First-principles data

B1 HfC; DFT (PBEsol); density of states within about 0.2 eV of the Fermi level 0.144 states/eV per atom
Ga₃PAsSb (P3m1, no. 156); HISS; theoretical band gap 0.6 eV
Sn₂PbSiO₈ (Imm2, no. 44); PBE0; theoretical smallest direct gap 2.912 eV
VWMo₂Si₈ (P4/mmm, no. 123); r²SCAN+SOC; volume 13 Å³ per atom
rock-salt TiN (Fm-3m), +1.2% biaxial strain in the (111) plane; HISS; density of states within about 0.2 eV of the Fermi level 0.314 states/eV per atom; mean Fermi velocity 9.467 10⁵ m/s; energy relative to the unstrained cell 5.616 meV/atom; mean in-plane stress, positive in tension 7.801 GPa
Ti₂AlRh (P4/mmm, no. 123); MACE-MPA-0 (machine-learned potential) (remark: doubtful: it relaxed to a cell whose proportions differ from the given one's by over 8%); shear modulus (Hill average) 34.72 GPa; Young's modulus (Hill average) 96.58 GPa; elastic constant C11 159.5 GPa; elastic constant C12 141.4 GPa; elastic constant C13 135.6 GPa; elastic constant C33 187.5 GPa
Cd₅SSe₄ (I4/mmm, no. 139); BEEF-vdW; volume 24 Å³ per atom
Mg₂Cd₂SeS₃ (P1, no. 1); DFT (r2SCAN); energy of formation -1.2 eV per atom
SnPtS₂Te₂ (P3m1, no. 156), +1% equibiaxial strain in (0001); r²SCAN+D3(BJ); lattice constant a 3.873 Å; lattice constant c 11.70 Å; density 6.915 g/cm³; mean distance to the nearest neighbour 2.650 Å; shortest distance from Te to its first shell of neighbours 2.662 Å; longest distance from Te to its first shell of neighbours 2.669 Å
half-Heusler LiCdAs (F-43m); HSEsol; theoretical band gap 0.7 eV
TiPtGa (P63/mmc); DFT (r2SCAN) (remark: without LO-TO splitting); top optical phonon 288 cm⁻¹
Y₄HfZrZn₆ (C2/m, no. 12); optB86b-vdW; density of states within about 0.4 eV of the Fermi level 0.923 states/eV per atom
Ag2HgSiSe4 (Pmn21); DFT (r2SCAN); mean electron mass 0.09 electron masses
CsAuS3 (C2/c); DFT (PBEsol); static permittivity 9
YbNi₂Si₂ (I4/mmm, no. 139), +1.5% equibiaxial strain in (100); DFT (r2SCAN) (remark: doubtful: two programs disagree under PBEsol); lattice constant c 9.700 Å; shortest distance from Yb to its first shell of neighbours 3.039 Å; strain normal to the (100) plane -1.200 %
rhombohedral V₂O₃, +1% equibiaxial strain in (112̄0); DFT (r2SCAN) (remark: doubtful); volume 10 Å³ per atom [measured: unstrained V2O3 (R-3c): volume 9.91 Å³/atom (diffraction)]
HgPtCl₆ (C2/m, no. 12), +3% [001] uniaxial strain; r²SCAN+D3(BJ); energy relative to the unstrained cell 1.814 meV/atom; uniaxial stress, positive in tension 0.773 GPa
La₂PdCuGe₂ (P6̄m2, no. 187), +0.8% [11̄00] uniaxial strain; DFT (LDA); theoretical band gap 0.0 eV
CaO, [110]–[001] shear strain: +4.5%; DFT (PBEsol); lowest optical phonon at the zone centre (negative if imaginary) 270.2 cm⁻¹
InGa₄Sb₅ (I4̄m2, no. 119); hybrid DFT (HSE06); mean electron mass 0.03 electron masses
Cu₂ZnGeS₂Te₂ (Fmm2, no. 42), at 4 GPa; AM05; volume 21 Å³ per atom
In2AlNAs2 (I-4m2), +0.5% biaxial strain in the (001) plane; hybrid DFT (HSE06); theoretical smallest direct gap 0.152 eV
CsRbK₂BeAs₂ (R3m, no. 160); DFT (PBEsol); volume 37 Å³ per atom
Cu2Ga2O5 (R3m); SevenNet-l3i5 (machine-learned potential); elastic constant C44 17.91 GPa; Poisson's ratio (Hill average) 0.431; longitudinal speed of sound in a polycrystal 5.918 km/s; transverse speed of sound in a polycrystal 2.065 km/s; elastic Debye temperature 311.6 K